Calculated properties

Zn$_2$HgMgS$_4$ in I$\bar{4}$2m, no. 121 by DFT (r2SCAN) -> computed direct gap E$_g$,dir 2.070 eV
zirconium dichloride in Fmm2, no. 42 by vdW-DF2 -> V/N 24 Å^3/atom [observed: ZrCl2 (R3m): volume 21.33 Å³/atom (diffraction)]